r²SCAN run on LiFe3Pd4Al8 (Pm-3m) finished: V/N = 14 A^3/atom
r2SCAN+rVV10 run on BiScO2 (#166) finished: V/N = 15 A^3/atom
r²SCAN run on Cu2Zr2O5 (#4), without spin polarization finished: V/N = 12 A^3/atom
r²SCAN run on LiB5O2N4 (#115) finished: V/N = 6 A^3/atom
r2SCAN+rVV10 run on RuTa2O7 (P1) finished: V/N = 11 A^3/atom
r²SCAN run on NiPd3 (Pm-3m) finished: V/N = 14 A^3/atom
r2SCAN+U run on SrMnWO6 (P21/c) finished: V/N = 12 A^3/atom
r²SCAN run on TlRuO4 (#3) finished: V/N = 13 A^3/atom
r2SCAN+U run on Cu7PdO6 (#12) finished: V/N = 12 A^3/atom
r²SCAN run on Sc2ZrAl (#123) finished: V/N = 21 A^3/atom
r2SCAN+rVV10 run on AlCrGeSe5 (#14) finished: V/N = 26 A^3/atom
r²SCAN run on Ba2ZrO4 (P21/c) finished: V/N = 17 A^3/atom [measured: Ba2ZrO4 (I4/mmm): volume 17.16 Å³/atom (diffraction)]
r²SCAN run on Mg6As (#59) finished: V/N = 23 A^3/atom
r²SCAN run on Ca3Sb (P-3m1) finished: V/N = 37 A^3/atom
r²SCAN run on Sr2BeIrO6 (#225) finished: V/N = 11 A^3/atom
r²SCAN run on Y2ReFe3 (#166) finished: V/N = 17 A^3/atom
r2SCAN+rVV10 run on Sc2RuCd (#225) finished: V/N = 18 A^3/atom
r²SCAN run on BaAuInO4 (#129) finished: V/N = 17 A^3/atom
r2SCAN+rVV10 run on Hf4S5 (#87) finished: V/N = 18 A^3/atom
r²SCAN run on Cr4S5 (#36) finished: V/N = 17 A^3/atom
r²SCAN run on SrFe4Si2P2 (#139) finished: V/N = 14 A^3/atom
r²SCAN run on MgZr(BO3)2 (#148) finished: V/N = 10 A^3/atom
r²SCAN run on Si3B4 (#1) finished: V/N = 13 A^3/atom
r²SCAN run on NaWN2 (#194) finished: V/N = 11 A^3/atom